Computed values

crystal; symmetry; case; method; remark; result; experiment
orthorhombic Al2B2N3P; No. 25; -; GW (G₀W₀@PBEsol); -; calculated direct band gap 2.310 eV; -
trigonal PdNi; No. 164; -; DFT (r2SCAN); -; "DOS within ~0.2 eV of E_F 1.524 states/eV per atom; average Fermi velocity 2.376 10⁵ m/s; spin polarization near E_F -77.51 %; largest local spin magnetic moment μ_spin 0.869 μB"; -
Hf4S4Te3Se; -; sheet, on the lattice of Ti4S4Te3Se; hybrid DFT (HSE06); -; calculated electronic band gap 0.00 eV; -
tetragonal ordered W0.5Mo0.5O3; No. 99; at 3 gigapascals; DFT (PBEsol); -; "lattice constant a 5.284 Å; unit-cell edge length c 3.919 Å; ρ_calc 5.704 g/cc; average distance from each atom to its closest neighbor 1.813 Å; maximum distance from O to its first-shell neighbors 1.893 Å; ΔV/V_0 -1.884 %"; -
tetragonal Sr2NbTiO6; No. 123; uniaxial strain ε = -2% along [001]; DFT (PBE); -; average Poisson strain 0.432 %; -
trigonal Co2Pd; No. 164; uniaxial strain ε = +0.75% along [0001]; PET-OMat-S (machine-learned potential); -; cell volume per atom 12.6 Å3/atom; -
TaSnSe4; -; two-dimensional structure, uniaxial ε = +3% along the shortest lattice translation; PW91; -; DOS within ~0.2 eV of E_F 0.448 states/eV per atom; -
rhombohedral LiBiTi2O6; No. 146; biaxial ε_∥ = -2%, (0001) plane; r2SCAN+SOC; doubtful; electron band mass 1.90 m_0; -
trigonal ordered MoSe1.5Te0.5; No. 156; -; r2SCAN+rVV10; -; calculated direct band gap 1.100 eV; MoSe1.5Te0.5 (alloy, P63/mmc): optical gap 1.42 eV (1 layer, photoluminescence peak)
orthorhombic MnVAlO4; No. 74; -; PBE+U; -; largest local spin magnetic moment μ_spin 4.570 μB; -
Fe3NiSb3As5; Pm; -; DFT (r2SCAN); doubtful: the average over energy may be far from the value at the Fermi level itself, and can even change the other way; DOS within ~0.4 eV of E_F 0.354 states/eV per atom; -
rhombohedral Hf5Al2C3; No. 166; -; SevenNet-l3i5 (machine-learned potential); -; single-crystal elastic constant C44 73.30 GPa; -